DFT results

Crystal & Space group & System & Method & Remark & Result & lab value \\
\hline
MoNb$_4$Si & Cmmm, no. 65 & - & HISS & - & volume 16.6 Å³/atom & - \\
Ga2IBr3 & Cm & - & HSE06+D3(BJ) & - & mean electron effective mass 0.37 m_e & - \\
BaSrAu4 & Immm & - & MACE-MPA-0 (machine-learned potential) & without LO-TO splitting & highest zone-center phonon frequency 111 cm-1 & - \\
BiBaAs & P2$_1$/m, no. 11 & lattice fixed to that of BaSbAs & r²SCAN & doubtful & density of states within about 0.2 eV of the Fermi level 0.321 states/eV per atom & - \\
In5N2P2As & Imm2 & - & r²SCAN & - & density 5.697 g/cm³; mean distance to the nearest neighbour 2.385 Å; lattice constant a 3.997 Å; lattice constant b 3.999 Å; lattice constant c 26.96 Å; mean distance from the In site to its first shell of neighbours 2.389 Å & - \\
RhZr$_2$Mg & P4mm, no. 99 & uniaxially strained by +1% along [110] & r²SCAN & - & calculated band gap 0.00 eV & - \\
B2 LiPd & - & - & LDA & - & density of states within about 0.2 eV of the Fermi level 0.349 states/eV per atom; mean Fermi velocity 7.789 10⁵ m/s & - \\
Nb$_2$SrO$_6$ & C2/m, no. 12 & - & SevenNet-0 (machine-learned potential) & - & volume 15.4 Å³/atom & Nb2SrO6 (P21/c): volume = 13.18 Å³/atom (diffraction) \\
Al$_2$Co$_2$Si & P$\bar{3}$m1, no. 164 & +2% uniaxial deformation along [0001], cell otherwise fixed & GGA-PBEsol & - & calculated band gap 0.00 eV & - \\
TaAl4 & R-3m & - & optB88-vdW & - & volume 17.1 Å³/atom & - \\
W$_3$VCN$_3$ & P3m1, no. 156 & - & PBEsol+DMFT & - & largest lasting moment of a d shell in the paramagnet 0.123 μB; largest instantaneous moment of a d shell 1.723 μB; mass enhancement of the quasiparticles 1.045 & - \\
ScInW2N6 & Pm & - & HSEsol & - & calculated band gap 2.35 eV & - \\
InNaCl$_4$ & I$\bar{4}$, no. 82 & - & MS2 & doubtful: it includes the strain energy of another functional's geometry & formation energy -1.42 eV/atom & - \\
Cu$_3$AsSe$_4$ & I$\bar{4}$2m, no. 121 & uniaxially strained by +1.6% along [001] & LDA & - & lowest optical phonon at the zone centre (negative if imaginary) 66.82 cm⁻¹ & - \\
ScZnS$_2$ & R$\bar{3}$m, no. 166 & - & PET-OMAD-S (machine-learned potential) & - & bulk modulus 76 GPa & - \\
Zn$_2$HgBeS$_4$ & R3m, no. 160 & uniaxially strained by -1.5% along [1$\bar{1}$00] & HSE & - & calculated band gap 1.98 eV & - \\
AlTi$_2$NbB & P4/mmm, no. 123 & - & LDA & - & density of states within about 0.2 eV of the Fermi level 0.615 states/eV per atom & - \\
PbHg2ZnS4 & Pmm2 & - & r²SCAN & - & formation energy -0.45 eV/atom & - \\
Sn$_2$NiAuPd & P3m1, no. 156 & - & r²SCAN & - & lowest optical phonon at the zone centre (negative if imaginary) 57.21 cm⁻¹ & - \\
CaBiAsO6 & P312 & - & LDA & - & static dielectric constant 11.7 & - \\
CuInLa$_2$Si$_2$ & P$\bar{6}$m2, no. 187 & - & LDA & - & formation energy -0.56 eV/atom & - \\
Ta$_2$O$_5$ & Pmmn, no. 59 & ε$_{biax}$ = -2% in the (001) plane & r²SCAN & - & lowest optical phonon at the zone centre (negative if imaginary) 22.37 cm⁻¹; mean lattice thermal conductivity at 300 K 8.144 W/(m K); mean lattice thermal conductivity at 300 K with a single isotope of each element 8.149 W/(m K) & Ta2O5 (phase not stated): thermal conductivity = 0.2 W/(m K) (thin film coating, photothermal displacement) \\
La3CuGe3 & Imm2 & -1% biaxial strain in the (001) plane & HISS & - & volume 24.6 Å³/atom & - \\
CrO & P4$_2$/mmc, no. 131 & - & r²SCAN & not the ground state & net magnetic moment 1.70 μB/atom & - \\
LiZn2InO4 & I-42m & - & GGA-PBEsol & - & mean electron effective mass 0.21 m_e & - \\
monoclinic fergusonite NbLuO$_4$ & - & ε$_{biax}$ = +2% in the (001) plane & PBEsol0+SOC & - & calculated smallest direct gap 6.174 eV; energy relative to the unstrained cell 6.569 meV/atom; mean in-plane stress, positive in tension 4.227 GPa & - \\
NiFeHf$_4$ & P4/mmm, no. 123 & lattice fixed to that of Ti$_4$FeNi & r²SCAN & - & mean distance to the nearest neighbour 2.566 Å; mean distance from the Hf site to its 14 nearest neighbours 2.838 Å & - \\
ordered Si$_{0.25}$Ge$_{0.75}$ & R3m, no. 160 & ε$_{biax}$ = -3% in the (0001) plane & GFN1-xTB (tight binding) & - & volume 22.8 Å³/atom & - \\
layered NbLiO$_2$ & - & uniaxially strained by -1% along [11$\bar{2}$0] & r2SCAN+D3(BJ)-ATM & - & energy relative to the unstrained cell 1.273 meV/atom; uniaxial stress, positive in tension -4.348 GPa & - \\
Ga7N3Sb3As & P1 & - & r²SCAN & - & formation energy -0.11 eV/atom & - \\
TaZrCrRu & P4mm & - & HSE & - & density of states within about 0.2 eV of the Fermi level 0.333 states/eV per atom; spin polarisation near the Fermi level -67.30 %; largest spin moment on one atom 1.962 μB & - \\
CaN$_2$ & I4/mmm, no. 139 & lattice fixed to that of SrN$_2$ & GAM & - & resistivity times mean free path, ρλ (in the basal plane) 17.03 10⁻¹⁶ Ω m²; resistivity times mean free path, ρλ (along c) 8.062 10⁻¹⁶ Ω m² & - \\